Computed values

At the PET-OMat-S (machine-learned potential) level, tetragonal Hf5ScRh4 (P4/mmm) shows a heat of formation of -0.65 eV/atom. At the rev-vdW-DF2 level, AsSb (P63/mmc) shows a heat of formation of 0.12 eV/atom. At the LDA level, rhombohedral Rh3Ni (R-3m) shows a heat of formation of 0.05 eV/atom. At the r²SCAN level, trigonal TiSnPt3Se10 (P3m1) (remark: doubtful: it includes the strain energy of another functional's geometry) shows a heat of formation of -0.60 eV/atom. At the r²SCAN level, tetragonal MnCo2Al (P4/mmm) shows a heat of formation of -0.36 eV/atom. In experiments on MnCo2Al (alloy, Pm-3m), the formation enthalpy is -110.4 kJ/mol (298 K, high-temperature direct synthesis calorimetry). According to r²SCAN, tetragonal Hg3Sn2Se5 (I4/mmm) has a heat of formation of -0.25 eV/atom. At the LDA level, Li2SnGeS4 (Cm) shows a heat of formation of -0.90 eV/atom. At the MACE-MPA-0 (machine-learned potential) level, trigonal HfGeSi2O8 (P3) shows a heat of formation of -2.77 eV/atom.